DFT results

formula  space group  system  method  remark  result  experiment
W  Im-3m  -  optB88-vdW  -  computed band gap 0.00 eV  band gap 0 eV (a metal, no gap)
CoNiGeSi  P21  -0.5% biaxial strain in the (010) plane  PBE  -  density of states within about 0.2 eV of the Fermi level 0.471 states/eV per atom; energy relative to the unstrained cell 0.476 meV/atom; mean in-plane stress, positive in tension -1.252 GPa  -
antifluorite disodium selenide  Fm3̄m  -  PW91  -  volume 27.0 Å³/atom  volume 26.31 Å³/atom (diffraction)
AgAuS  Cmcm  -  LDA  doubtful: the gap is so narrow that the bands may be inverted  hole mass (harmonic mean over directions) 0.078 m_e  -
MgZnGeSb₂  P6̄m2  1.5 GPa  MACE-MPA-0 (machine-learned potential)  -  volume 26.3 Å³/atom  -
WMoN₂  P3̄m1  -  PBE  without LO-TO splitting  highest zone-center phonon 598 cm-1  -
Fe2S3  R-3c  -  revTPSS  doubtful  density of states within about 0.2 eV of the Fermi level 0.310 states/eV per atom  -
TaWCo₃Cu  R3m  ε_biax = +1% in the (0001) plane, all other strains zero  PBEsol  -  computed band gap 0.00 eV  -
MgZn₇O₈  Pm  -0.8% (010) biaxial strain  PBE  -  lattice constant a 7.704 Å; lattice constant b 3.321 Å; lattice constant c 7.704 Å; density 5.154 g/cm³; mean distance to the nearest neighbour 1.993 Å; shortest distance from O to its first shell of neighbours 1.977 Å  -
GeSi₂O₆  C2  uniaxial strain ε = +0.5% along [010]  HSE06@PBE  -  computed smallest direct gap 6.684 eV  -
Zr₂MoN₃  P3̄m1  uniaxial strain ε = -0.8% along [0001]  PBEsol  -  lattice constant a 3.190 Å; lattice constant c 7.510 Å; density 8.041 g/cm³; mean distance to the nearest neighbour 2.213 Å; shortest distance from Zr to its first shell of neighbours 2.223 Å; longest distance from Zr to its first shell of neighbours 2.271 Å  -
Cs₂CoSe₂  Ibam  -  PBEsol  not the ground state  lattice constant a 7.316 Å; lattice constant b 14.13 Å; lattice constant c 6.460 Å; density 4.801 g/cm³; mean distance to the nearest neighbour 2.852 Å; shortest distance from Co to its first shell of neighbours 2.399 Å  -
zinc-blende InP  F-43m  -0.5% uniaxial strain along [110]  PBEsol  -  lowest optical phonon at the zone centre (negative if imaginary) 295.6 cm⁻¹  -
Ag₂CuIn  I4̄m2  in the unit cell of Ag₂CuAl  PBEsol  -  density of states within about 0.2 eV of the Fermi level 0.291 states/eV per atom; mean Fermi velocity 11.35 10⁵ m/s  -
GaAl₃  Cmmm  -  PBEsol  -  volume 16.4 Å³/atom  -
VTa₂NbN₄  P3m1  3 GPa  r2SCAN  -  change in volume -1.195 %  -